Simulation summary

| Crystal | Symmetry | Method | Result | measured |
|---|---|---|---|---|
| ordered Sn0.1Si0.4Ge0.5 | Cm | GGA-PBEsol | a 13.22 Å; b lattice parameter 3.996 Å; unit cell dimension c 9.769 Å | - |
| TiO2-II | Pbcn | GGA-PBEsol | a 4.539 Å; b lattice parameter 5.498 Å; unit cell dimension c 4.882 Å; density 4.354 g/cm³; average nearest-neighbor distance ⟨d_NN⟩ 1.869 Å; minimum nearest-neighbour distance 1.869 Å | a = 4.531, b = 5.501, c = 4.906 Å (powder, on the paper's own axes), density 4350 kg/m³ (α-PbO2 type, orthorhombic, theoretical (X-ray) density) |
| ordered GaTe0.25Se0.75 | P3m1 | PBE+D3(BJ) | a 3.856 Å; unit cell dimension c 16.04 Å; density 5.174 g/cm³; average nearest-neighbor distance ⟨d_NN⟩ 2.486 Å; mean bond length at the Se site for 3-fold coordination 2.500 Å | - |
| W4S5Se3 | Cm | PBE+D3(BJ) | a 12.87 Å; b lattice parameter 6.403 Å; unit cell dimension c 5.544 Å; density 8.599 g/cm³; average nearest-neighbor distance ⟨d_NN⟩ 2.438 Å; ∠(a, c) of the conventional cell 106.7 degrees | - |